Computed values

[BEEF-vdW] alpha-CdSO4 (Pmn21): cell volume per atom = 13.3 Å³/atom [lab value: volume = 12.12 Å³/atom (diffraction)]
[r²SCAN+rVV10] CeRu₄Sb₁₂ (No. 204): cell volume per atom = 23.6 Å³/atom
[r²SCAN+D4] lead(II) oxide (No. 129): lattice constant a = 3.984 angstrom, lattice parameter c = 5.121 angstrom [lab value: a = 3.99, c = 5.02 Å (red, B10 type)]
[B3LYP] Li2GeO3 (Cmc21) (remark: of the electrons alone, at long wavelengths): real part of the refractive index = 1.66, birefringence Δn = 0.0320 [lab value: refractive index = 1.7 (at 589 nm)]